Simulation summary

Q: What does GW (G₀W₀@r2SCAN) give for cubic SrTiO3 (Pm-3m) (+2.4% biaxial strain in the (111) plane, other dimensions held)?
A: The calculated smallest direct gap is 3.581 eV.
In the lab, unstrained SrTiO3 (cubic perovskite, Pm-3m) shows a smallest direct gap of 3.77 eV (single crystal, 300 K, spectroscopic ellipsometry).

Q: What does DFT-PBEsol give for Y2Zr2Se7 (C2/m, No. 12)?
A: The hole mass (harmonic mean over directions) is 0.503 m_e.